Crystal	Symmetry	Case	Functional	Remark	Result	experimental value
TiWSi	Pmmn	using the WMoSi cell parameters	GGA-PBEsol	-	density of states within about 0.2 eV of the Fermi level 0.563 states/eV per atom; Drude plasma energy (mean over directions) 3.048 eV; resistivity times mean free path, ρλ (mean over directions) 18.16 10⁻¹⁶ Ω m²	-
hexagonal GaInO3	P63/mmc	-	HSE06+BSE	-	refractive index at 589 nm with excitons 2.112	-
ordered Hf0.5Zr0.5O2	P-4m2	+4.5% [001]/[110] shear strain	HSE06	-	computed band gap 5.99 eV	-
Nb2Pd3	Immm	+3% uniaxial strain along [010], other dimensions held	WC	-	density of states within about 0.2 eV of the Fermi level 0.755 states/eV per atom	-
Au2Ca5O8	I4/mmm	-	WC	-	volume 13.1 Å³ per atom	-
TiCu	Pmma	-	LDA	doubtful: it relaxed to a cell whose proportions differ from the given one's by over 8%	volume 13.1 Å³ per atom	TiCu (P4/mmm): volume = 14.08 Å³/atom (diffraction)
8H-ZnS	P63mc	ε_biax = -3.6% in the (10-10) plane	r²SCAN	-	energy relative to the unstrained cell 22.93 meV/atom; mean in-plane stress, positive in tension -5.310 GPa	-
MgPbSn2Te4	P2/m	-	LDA	doubtful: it includes the strain energy of another functional's geometry	energy of formation -0.39 eV per atom	-
hexagonal InNi3	-	ε_[1-100] = -1.6%, uniaxial	rev-vdW-DF2	-	density of states within about 0.2 eV of the Fermi level 1.128 states/eV per atom; spin polarisation near the Fermi level -39.36 %; largest spin moment on one atom 0.190 μB	-
GaAlIn2NSb3	Pmm2	-	GGA-PBEsol	-	highest zone-centre vibration of the computed cell 482.6 cm⁻¹	-
LaCa4B3O10	Cm	2.5 GPa	RS-DDH	-	computed band gap 7.61 eV	-
Hf2SnSiO8	Cmm2	-	BEEF-vdW	-	elastic Debye temperature 561.4 K	-
Ba2Ag2AsP	P-6m2	-	r²SCAN	-	computed band gap 0.46 eV	-
HgCd2SSe2	P3m1	-	r²SCAN+SOC	-	volume 27.8 Å³ per atom	-
MgSiO3	Pmma	-	HSE06+D3(BJ)	-	mean electron mass 0.42 electron masses	-
CuLiP2	C2/m	-	sX-LDA	-	computed band gap 0.31 eV	-
NbAlBa2O6	P4/mmm	-	GGA-PBEsol	doubtful	mean electron mass 0.41 electron masses	-
ordered In0.5Ga0.25Al0.25As	R3m	-	PET-OMAD-S+D3(BJ) (machine-learned potential)	-	mean lattice thermal conductivity at 300 K 12.64 W/(m K); lattice thermal conductivity across the c axis at 300 K 14.24 W/(m K); mean lattice thermal conductivity at 300 K with a single isotope of each element 12.68 W/(m K)	-
scheelite-type LuVO4	I41/a	+4.5% shear strain between [100] and [001]	GGA-PBEsol	-	static permittivity 17.0	-
ordered In0.5Ga0.5S0.25Se0.75	Cm	-	r²SCAN+D3(BJ)	-	volume 26.2 Å³ per atom	-
BaAuZnGa2	I-4m2	-	GGA-PBEsol	-	bulk modulus 62 GPa	-
HgCu2GeS2Te2	Fmm2	ε_biax = +1.6% in the (010) plane	r²SCAN	-	longest distance from Cu to its first shell of neighbours 2.598 Å; strain normal to the (010) plane -1.004 %	-
AuY3Mg3Si2	P-62m	-	GGA-PBEsol	-	energy of formation -0.72 eV per atom	-
CuRuMo	I4mm	-	GGA-PBEsol	-	volume 13.5 Å³ per atom	-